DFT results

Hf₂SnTiO₈ (I4̄2m, no. 121) / MACE-MPA-0+D3(BJ) (machine-learned potential) (remark: without LO-TO splitting) / highest-frequency Γ mode without LO–TO splitting 727 1/cm
ilmenite-type CaSnO₃, +1% uniaxial deformation along [0001] / LDA / computed energy gap 2.99 eV; vs observed: unstrained CaSnO3 (R-3): band gap = 4.4 eV (powder, optical absorption)
ScAlGa₂N₄ (Pm, no. 6) / PET-OMat-S (machine-learned potential) / lowest optical-branch frequency at the BZ center (negative for an imaginary mode) 129.6 1/cm
HfNbS₄, freestanding sheet, uniaxial strain of +1.2% parallel to the shortest primitive vector / PBEsol / lattice parameter a 3.476 Å / unit-cell parameter b 5.974 Å / average nearest-neighbor distance ⟨dNN⟩ 2.480 Å / thickness between the outermost atoms 3.000 Å / smallest first-neighbour distance of sulfur 2.466 Å / largest S–ligand distance in the first coordination shell 2.517 Å